Computed values

1. Cd3Se2Te (P31m, no. 157), Sb substitutional on Cd (next to 4 Se), 1 in 18: r2SCAN0 (remark: doubtful) theoretical widest gap near the Fermi level 1.836 eV
2. Sr2MgAg (P4/mmm), (110) surface, 5.5 Å film: HSE03+SOC work function 2.4 eV
3. zirconium titanium vanadium nitride Zr2Ti2VN5 (R3m, no. 160): PBEsol lattice constant a 3.063 Å, lattice constant c 37.33 Å
4. W2MoCo3 (Pmm2), (110) surface, 4.3 Å film: LDA (remark: doubtful: it includes the strain energy of another functional's geometry) surface energy 2.8 J/m²
5. Ni-Mn-Fe compound Ni2MnFe (C2, no. 5): PBEsol (remark: doubtful) density of states within about 0.4 eV of the Fermi level 1.344 states/eV per atom, spin polarisation near the Fermi level -7.15 %, largest spin moment on one atom 2.551 μB, energy of mixing from NiFe and NiMn in the P2/m structure 18.15 meV/atom
6. Au3Al2 (Pnma), Cu substituting for Au (next to 6 Al and 4 Au), 1 in 24: MACE-MPA-0 (machine-learned potential) substitution energy 0.6 eV
7. Cd5ZnS4Se2 (P3m1, no. 156), neutral S vacancy (site 1 of 4), 36-atom cell: DD-RSH-CAM theoretical widest gap near the Fermi level 2.005 eV, theoretical gap between filled and empty levels 2.005 eV
8. V4GaSiN2 (P-6m2, no. 187), Mn substitutional on vanadium (site 1 of 2), 1 in 16: r2SCAN (remark: doubtful: the cells may be in different spin or electronic states, so their differences needn't come from the stated change) substitution energy 0.7 eV
9. In2AlP3 (C2221), neutral P vacancy (next to 2 Al and 2 In), 24-atom cell, from the pure elements: optB88-vdW (remark: doubtful: it includes the strain energy of another functional's geometry) formation energy 2.8 eV
10. ordered Si0.75Ge0.25S2 (P1, no. 1): HSE06+D3(BJ) (remark: doubtful: it includes the strain energy of another functional's geometry) energy of mixing from SiS2 and GeS2 in the P21/c structure 0.922 meV/atom
11. α-Ta: r2SCAN+D3(BJ)-ATM+SOC volume 18 Å³ per atom [expt.: volume = 18.01 Å³/atom (diffraction)]
12. cubic perovskite BaNbO3 (Pm-3m), Cd substituting for Nb, 1 in 8: r2SCAN+SOC density of states within about 0.4 eV of the Fermi level 0.254 states/eV per atom
13. (110) Tl2RuCl2Br4 surface (C2/m, no. 12), 22.6 Å film: PBEsol+DMFT largest lasting moment of a d shell in the paramagnet 1.724 μB, largest instantaneous moment of a d shell 2.123 μB
14. chalcopyrite CuAlTe2, Ir substitutional on Cu, 1 in 8: r2SCAN lattice constant a 6.028 Å, lattice constant c 12.08 Å, mean distance from the doped site to its 4 nearest neighbours 2.573 Å, change in volume per atom 0.020 %
15. ZnAl2SeTe3 (P1, no. 1): r2SCAN bulk modulus 37 GPa
16. potassium rubidium cobalt fluoride KRbCoF6 (F-43m, no. 216): WC (remark: doubtful: it includes the strain energy of another functional's geometry) energy of mixing from Rb2CoF6 and K2CoF6 in the Fm-3m structure 49.27 meV/atom